DFT results

PBEsol gives KYSO (P2/m) a density of 3.392 g/cm³, a mean NN distance of 2.544 Å, a unit cell dimension a of 6.420 Å, a unit cell dimension b of 3.705 Å, a unit-cell edge length c of 7.568 Å and a conventional unit-cell parameter β of 106.8 deg.
r2SCAN gives monoclinic Al<sub>2</sub>InB<sub>3</sub>SbAs<sub>5</sub> (No. 8) a density of 4.870 g/cm³, a mean NN distance of 2.210 Å, a unit cell dimension a of 6.566 Å, a unit cell dimension b of 11.39 Å, a unit-cell edge length c of 6.726 Å and a conventional unit-cell parameter β of 108.9 deg.
PBEsol predicts that alpha-quartz-type GaAsO4 (P3121) has a density of 4.169 g/cm³, a mean NN distance of 1.729 Å, a unit cell dimension a of 5.005 Å, a unit-cell edge length c of 11.49 Å and an average distance from As to its 4 nearest neighbors of 1.708 Å. Measurements on GaAsO4 (P3121) find a density of 4.2 g/cm³ (hexagonal, calculated from X-ray cell) and a = 4.986, c = 11.375 Å (173 K, diffraction).
PBE gives monoclinic Al<sub>8</sub>C<sub>3</sub>SiGe<sub>2</sub> (No. 8) a density of 3.108 g/cm³, a mean NN distance of 2.165 Å, a unit cell dimension a of 19.05 Å, a unit cell dimension b of 3.167 Å, a unit-cell edge length c of 7.569 Å and a conventional unit-cell parameter β of 95.75 deg.
PBE gives In3AlGa2N6 (C2/m) a density of 7.381 g/cm³, a mean NN distance of 2.172 Å, a unit cell dimension a of 5.462 Å, a unit cell dimension b of 9.450 Å, a unit-cell edge length c of 5.498 Å and a conventional unit-cell parameter β of 109.4 deg.
r2SCAN gives V4Fe4BiAs3 (P-43m) a density of 8.256 g/cm³, a mean NN distance of 2.387 Å, a unit cell dimension a of 5.574 Å, an average distance from As to its 4 nearest neighbors of 2.388 Å and an average distance from Bi to its 4 nearest neighbors of 2.494 Å.
PBEsol gives NaLiTaNbO6 (R3) a density of 5.554 g/cm³, a mean NN distance of 1.977 Å, a unit cell dimension a of 5.281 Å, a unit-cell edge length c of 14.85 Å, an average distance from Nb to its 3 nearest neighbors of 1.905 Å and an average distance from Ta to its 3 nearest neighbors of 1.905 Å.
PBE predicts that orthorhombic CuAgO (No. 67) has a density of 6.549 g/cm³, a mean NN distance of 1.939 Å, a unit cell dimension a of 6.065 Å, a unit cell dimension b of 7.428 Å, a unit-cell edge length c of 4.219 Å and an average distance from Cu to its 2 nearest neighbors of 1.835 Å.
PBE+D3(BJ) predicts that monoclinic Hf<sub>4</sub>Se<sub>3</sub>S<sub>5</sub> (No. 8) has a density of 6.767 g/cm³, a mean NN distance of 2.571 Å, a unit cell dimension a of 12.63 Å, a unit cell dimension b of 7.294 Å, a unit-cell edge length c of 5.921 Å and a conventional unit-cell parameter β of 90.62 deg.
PBE predicts that VMo3Co4Si4 (P-43m) has a density of 6.797 g/cm³, a mean NN distance of 2.385 Å, a unit cell dimension a of 5.516 Å, an average distance from V to its 4 nearest neighbors of 2.380 Å and an average distance from Mo to its 4 nearest neighbors of 2.391 Å.
PBEsol predicts that B-type Sc2O3 (C2/m) has a density of 4.200 g/cm³, a mean NN distance of 2.063 Å, a unit cell dimension a of 13.16 Å, a unit cell dimension b of 3.179 Å, a unit-cell edge length c of 7.959 Å and a conventional unit-cell parameter β of 100.6 deg. Experiment gives Sc2O3 (C2/m) a density of 4.163 g/cm³ (monoclinic).
PBE predicts that cubic SiGe<sub>3</sub>C<sub>4</sub> (No. 221) has a density of 6.112 g/cm³, a mean NN distance of 2.153 Å, a unit cell dimension a of 4.307 Å, an average distance from Ge to its 6 nearest neighbors of 2.153 Å and an average distance from Si to its 6 nearest neighbors of 2.153 Å.
PBEsol gives orthorhombic Mg<sub>3</sub>AsP (No. 67) a density of 2.655 g/cm³, a mean NN distance of 2.605 Å, a unit cell dimension a of 8.465 Å, a unit cell dimension b of 8.705 Å, a unit-cell edge length c of 6.070 Å and an average distance from P to its 6 nearest neighbors of 2.595 Å.
r2SCAN predicts that tetragonal MoV<sub>4</sub>Si<sub>3</sub> (No. 140) has a density of 6.013 g/cm³, a mean NN distance of 2.442 Å, a unit cell dimension a of 9.386 Å, a unit-cell edge length c of 4.814 Å and an average distance from Mo to its 6 nearest neighbors of 2.520 Å.
r2SCAN predicts that monoclinic Cd<sub>2</sub>As<sub>3</sub>P (No. 5) has a density of 5.396 g/cm³, a mean NN distance of 2.444 Å, a unit cell dimension a of 9.079 Å, a unit cell dimension b of 8.107 Å, a unit-cell edge length c of 4.655 Å and a conventional unit-cell parameter β of 120.3 deg.
PBEsol gives orthorhombic BaSrZrRuO<sub>6</sub> (No. 47) a density of 6.441 g/cm³, a mean NN distance of 2.164 Å, a unit cell dimension a of 4.031 Å, a unit cell dimension b of 5.709 Å, a unit-cell edge length c of 5.750 Å and an average distance from Sr to its 12 nearest neighbors of 2.844 Å.
PBE gives GeO2 (P63/mmc) a density of 2.708 g/cm³, a mean NN distance of 1.733 Å, a unit cell dimension a of 5.661 Å, a unit-cell edge length c of 9.244 Å and an average distance from Ge to its 4 nearest neighbors of 1.733 Å. Experiment gives GeO2 (amorphous) a density of 3600 kg/m³, or 3.6 g/cm³.
PBEsol predicts that tetragonal Ti<sub>4</sub>V<sub>4</sub>Mn<sub>4</sub>FeCo<sub>3</sub> (No. 107) has a density of 7.345 g/cm³, a mean NN distance of 2.473 Å, a unit cell dimension a of 5.773 Å, a unit-cell edge length c of 11.50 Å, an average distance from Fe to its 14 nearest neighbors of 2.666 Å and an average distance from Co to its 14 nearest neighbors of 2.670 Å.
PBE gives tetragonal HfZrO<sub>4</sub> (No. 88) a density of 8.051 g/cm³, a mean NN distance of 2.072 Å, a unit cell dimension a of 5.109 Å, a unit-cell edge length c of 10.55 Å, an average distance from Hf to its 4 nearest neighbors of 2.071 Å and an average distance from Zr to its 4 nearest neighbors of 2.076 Å.
PBE gives hexagonal close-packed Li a density of 0.569 g/cm³. Measurements on it find a density of 0.544 g/cm³ (hcp, 78 K, X-ray diffraction).
PBE+D3(BJ) gives WHf2ReSe8 (Pmm2) a density of 8.768 g/cm³, a mean NN distance of 2.563 Å, a unit cell dimension a of 3.404 Å, a unit cell dimension b of 12.63 Å, a unit-cell edge length c of 5.986 Å and an average distance from Hf to its 6 nearest neighbors of 2.647 Å.
PBEsol predicts that cubic CsRb<sub>3</sub>H<sub>4</sub> (No. 221) has a density of 2.976 g/cm³, a mean NN distance of 3.016 Å, a unit cell dimension a of 6.032 Å, an average distance from Cs to its 6 nearest neighbors of 3.016 Å and an average distance from Rb to its 6 nearest neighbors of 3.016 Å.
r2SCAN gives HfGeSn2O8 (I-4m2) a density of 6.953 g/cm³, a mean NN distance of 1.926 Å, a unit cell dimension a of 6.475 Å, a unit-cell edge length c of 7.025 Å and an average distance from Sn to its 4 nearest neighbors of 1.945 Å.
PBEsol predicts that monoclinic YScSi<sub>2</sub>O<sub>7</sub> (No. 5) has a density of 3.759 g/cm³, a mean NN distance of 1.731 Å, a unit cell dimension a of 6.689 Å, a unit cell dimension b of 8.675 Å, a unit-cell edge length c of 4.695 Å and a conventional unit-cell parameter β of 101.6 deg.
PBE predicts that tetragonal K<sub>3</sub>NaSe<sub>2</sub> (No. 115) has a density of 2.316 g/cm³, a mean NN distance of 3.245 Å, a unit cell dimension a of 5.329 Å, a unit-cell edge length c of 7.529 Å, an average distance from K to its 4 nearest neighbors of 3.281 Å and an average distance from Na to its 4 nearest neighbors of 3.209 Å.
PBEsol predicts that hexagonal K<sub>2</sub>RbTi<sub>3</sub>P<sub>3</sub>Br<sub>6</sub> (No. 189) has a density of 3.466 g/cm³, a mean NN distance of 2.623 Å, a unit cell dimension a of 7.227 Å, a unit-cell edge length c of 9.319 Å, an average distance from Rb to its 6 nearest neighbors of 3.272 Å and an average distance from K to its 6 nearest neighbors of 3.151 Å.
PBEsol gives triclinic ScGaAl<sub>6</sub>N<sub>8</sub> (No. 1) a density of 3.660 g/cm³, a mean NN distance of 1.904 Å, a unit cell dimension a of 5.971 Å, a unit cell dimension b of 5.972 Å, a unit-cell edge length c of 6.335 Å and an average distance from Ga to its 4 nearest neighbors of 1.943 Å.
PBE+D3(BJ) predicts that Sb2SeS2 (Pnma) has a density of 5.273 g/cm³, a mean NN distance of 2.575 Å, a unit cell dimension a of 11.41 Å, a unit cell dimension b of 3.887 Å, a unit-cell edge length c of 10.98 Å and a nearest-neighbor distance averaged over Se atoms of 2.712 Å. Experimentally, it has a = 11.527, b = 3.882, c = 11.379 Å (300 K, powder XRD, on the paper's own axes).
PBE predicts that tetragonal Ga<sub>2</sub>PN (No. 115) has a density of 4.794 g/cm³, a mean NN distance of 2.128 Å, an average distance from P to its 4 nearest neighbors of 2.307 Å and an average distance from N to its 4 nearest neighbors of 2.068 Å.
PBEsol predicts that orthorhombic TiNbCoRu (No. 74) has a density of 8.783 g/cm³, a mean NN distance of 2.643 Å, a unit cell dimension a of 6.100 Å, a unit cell dimension b of 6.105 Å, a unit-cell edge length c of 6.108 Å and an average distance from Ru to its 8 nearest neighbors of 2.643 Å.
PBE+D3(BJ) predicts that SiGe3C2O4 (C2) has a density of 4.700 g/cm³, a mean NN distance of 1.785 Å, a unit cell dimension a of 4.365 Å, a unit cell dimension b of 12.39 Å, a unit-cell edge length c of 4.365 Å and a conventional unit-cell parameter β of 90.14 deg.
PBEsol predicts that HfTi2Nb3C3N3 (Cm) has a density of 8.235 g/cm³, a mean NN distance of 2.146 Å, a unit cell dimension a of 13.50 Å, a unit cell dimension b of 3.107 Å, a unit-cell edge length c of 6.234 Å and a conventional unit-cell parameter β of 103.3 deg.